DFT results

When Nb9AsO25 in P4/n (+3% uniaxial strain along [110], other dimensions held) is calculated with r2SCAN meta-GGA (remark: doubtful), the electron effective mass is 1.25 m0.

When α-diiron trioxide in R-3c, no. 167 (at 10 GPa) is calculated with r2SCAN+rVV10 (remark: doubtful: the run may have ended in a false, metastable or unconverged electronic or spin state), the net magnetic moment μ is 1.31 Bohr magnetons per atom. In experiments on Fe2O3 (α (hematite), R-3c) at ambient pressure, the saturation moment per atom is 0.002 μB (in a saturating field, along perpendicular to [111], weak ferromagnetic moment of canted antiferromagnet).

When Br6 I3 Li1 Rb2 in C2/m, no. 12 is calculated with rSCAN (remark: doubtful: it includes the strain energy of another functional's geometry), the E$_{f}$ is -1.06 eV per atom.

We ran r2SCAN meta-GGA on lanthanum osmium rhodium silicide (La$_{2}$OsRhSi$_{4}$) in Amm2, no. 38 (+1% uniaxial strain parallel to [100]) and found that its distance from osmium to the furthest atom in its first coordination sphere is 2.420 Å and its mean transverse strain ε$_{trans}$ is -0.302 %.

When hafnium triselenide in P2$_{1}$/m, no. 11 (+2% uniaxial strain parallel to [100]) is calculated with rev-vdW-DF2 (remark: doubtful: the gap is so narrow that the bands may be crossed or inverted), the calculated lowest direct bandgap is 0.437 eV.

When titanium iron oxide (Ti$_{3}$FeO$_{6}$) in Cmc2$_{1}$, no. 36 is calculated with PET-OMat-S (machine-learned potential), the B$_{0}$ is 164 GPa.

We ran DFT-LDA on the Sc-Zr compound ScZr$_{5}$ in Cm, no. 8 (at 1 GPa) (remark: doubtful: the average over energy may be far from the value at the Fermi level itself, and can even change the other way) and found that its average DOS within approximately ±0.2 eV of the Fermi level is 0.778 states/eV per atom.

When chromium heminitride in I4$_{1}$/amd, no. 141 is calculated with PET-OMat-S (machine-learned potential), the cell volume per atom is 9.7 Å^3/atom. In the lab, Cr2N (P-31m) shows a volume of 9.97 Å³/atom (diffraction).

We ran SevenNet-0 (machine-learned potential) on yttrium tantalum oxide (Y$_{4}$Ta$_{2}$O$_{11}$) in P-1, no. 2 and found that its min. optical phonon freq. at Γ (imag. as negative) is 69.36 cm^-1.

We ran r2SCAN meta-GGA on Ti7Mo6 in R-3m and found that its cell length a is 5.147 Å, its unit-cell edge length c is 28.41 Å, its mass per unit volume is 6.961 g/cm³, its mean NN distance is 2.663 Å, its min. Ti–1NN distance is 2.396 Å and its distance from titanium to the furthest atom in its first coordination sphere is 3.215 Å.

We ran LAK on the Ir-Co-Ag-Cu compound IrCo$_{3}$Ag$_{3}$Cu in P-4m2, no. 115 and found that its net magnetic moment μ is 0.85 Bohr magnetons per atom.

We ran BLYP on Cd5 Se4 Sn1 Te2 in Pmm2, no. 25 and found that its calculated E$_{gap}$ is 0.00 eV.